Sr2CrTiO6 in Fm-3m, cubic by r2SCAN+rVV10 => calculated bandgap energy 0.0 eV
cadmium chloride, 2D slab, +1.6% biaxial strain in its plane by PBEsol => calculated bandgap energy 3.9 eV
ordered SnS0.5Se0.5 in R-3m, rhombohedral by PBE => formation enthalpy -0.4 eV/atom
tungsten phosphide in P6_3mc, hexagonal by PBE => mean atomic volume 16 Å³/atom; vs measured: WP (Pnma): volume = 14.39 Å³/atom (diffraction)
rutile WO2 in P42/mnm by r2SCAN+rVV10 => average DOS within approximately ±0.2 eV of the Fermi level 0.227 states/eV per atom
Cu6GeGa in Pmm2, orthorhombic by SevenNet-l3i5 (machine-learned potential) => B_0 130 GPa
ordered In0.25Ga0.5Al0.25Sb in Pmm2, orthorhombic by PBEsol => lowest q = 0 optical phonon frequency ν_opt (minus sign if imaginary) 37.68 cm^-1
BaAg2ZrTe4 in Cmm2, +1% uniaxial strain along [100] by SevenNet-l3i5 (machine-learned potential) => strain energy per atom 0.173 meV/atom, σ (uniaxial, tension positive) 0.163 GPa
Bi3InS3Se3 in R3m, rhombohedral, -2% biaxial strain in the (001) plane by PBE0 => calculated bandgap energy 1.7 eV
AuNi3Sn4 in C2/m, monoclinic by PBEsol => mean atomic volume 18 Å³/atom
CaLa4CdSe8 in I-4, tetragonal by PET-OMat-S (machine-learned potential) (remark: without LO-TO splitting) => highest phonon wavenumber at q = 0 (without LO–TO splitting) 183 cm^-1
gallium antimonide in I-4m2, tetragonal by r²SCAN => mean atomic volume 23 Å³/atom